DFT results

rhombohedral Al₂N₇Sc₄Y (space group R3m, rhombohedral) by PBE (remark: doubtful: the gap is so narrow that the bands may be crossed or inverted) -> calculated band gap 0.14 eV
trigonal Al₃CuNiRu (space group P3m1, trigonal) by TPSS -> density of states N(E) averaged over approximately EF ± 0.2 eV 0.508 states/eV per atom
trigonal LuO₃Y (space group P3m1, trigonal) by PBE -> calculated Eg (direct) 4.262 eV
trigonal C₆Mo₃TaW₂ (space group P3m1, trigonal) by PBE -> volume per atom 10.6 Å³ per atom
MoW3Se8, sheet, +2% biaxial strain in its plane by HSE06@PBE -> calculated band gap 1.72 eV
MoNbS4 (space group P-6m2), on the lattice of MoReS4 by PBE+D3(BJ) -> density of states N(E) averaged over approximately EF ± 0.2 eV 0.411 states/eV per atom
tetragonal BaO₂SeZr (space group P4/mmm, tetragonal) by SCAN -> calculated Eg (direct) 2.413 eV
monoclinic strontium zirconate (SrZrO₃) (space group Cm, monoclinic), on the lattice of CaZrO3 by PBE (remark: doubtful) -> direction-averaged hole mass mh (harmonic mean) 3.470 m_e
tetragonal Bi₃Cs₅Sr₂ (space group I4/mmm, tetragonal) by r2SCAN -> enthalpy of formation -0.70 eV/atom
tetragonal Al₃Mo₅ (space group I4/mcm, tetragonal) by PBE -> volume per atom 15.4 Å³ per atom
rhombohedral scandium oxide (Sc₂O₃) (space group R3̄, rhombohedral) by PBEsol -> volume per atom 12.2 Å³ per atom; vs experiment: Sc2O3 (Ia-3): volume = 11.80 Å³/atom (diffraction)
orthorhombic C₂MoNb (space group Pmm2, orthorhombic), +1% biaxial strain in the (001) plane by r2SCAN -> cell length a 2.875 Å, b 3.014 Å, c-axis length 5.128 Å, calculated density 7.956 g/cm^3, ⟨dNN⟩ 2.222 Å, distance from carbon to the closest atom in its first coordination shell 2.194 Å